First-principles data

r2SCAN+U predicts that Ca₂CrO₄ (No. 62) has a cell volume per atom of 14.4 Å³/atom.
r2SCAN+rVV10 predicts that B₃O₄Cl (No. 4) (ISPIN = 1) has a cell volume per atom of 13.4 Å³/atom.
r²SCAN gives Mn₃SiN₄ (No. 121) a cell volume per atom of 10.8 Å³/atom.
r2SCAN+rVV10 predicts that K₂Sn₂Se₅ (No. 15) has a cell volume per atom of 29.6 Å³/atom.
r2SCAN+U predicts that Fe₃VO₆ (No. 12) has a cell volume per atom of 11.0 Å³/atom.
r²SCAN predicts that cubic double perovskite Ba₂ScTaO₆ has a cell volume per atom of 14.0 Å³/atom.
r2SCAN+rVV10 predicts that K₂HgBr₄ (No. 227) has a cell volume per atom of 36.4 Å³/atom.
HSE06+D3 predicts that MgBrCl (No. 10) has a cell volume per atom of 23.6 Å³/atom.
r²SCAN predicts that SrBe(CN₂)₂ (No. 60) has a cell volume per atom of 13.0 Å³/atom.
r²SCAN gives K₂MnAs (No. 129) a cell volume per atom of 39.1 Å³/atom.
HSE06 predicts that MgAl₂O₄ (No. 160) has a cell volume per atom of 9.4 Å³/atom. In the lab, MgAl2O4 (Fd-3m) shows a volume of 9.87 Å³/atom (diffraction).
LAK predicts that Mg₂ZnP₂ (No. 156) has a cell volume per atom of 18.5 Å³/atom.
PBE predicts that Cs₃Lu₂Cl₉ (No. 164) has a cell volume per atom of 34.0 Å³/atom.
r2SCAN0 gives Ba₂BeF₆ (No. 139) a cell volume per atom of 13.6 Å³/atom.
r2SCAN+rVV10 predicts that CsRuCl3 (Pm-3m) has a cell volume per atom of 24.1 Å³/atom.
PBE gives FeHf₂Ta₃O₁₃ (No. 8) a cell volume per atom of 14.1 Å³/atom.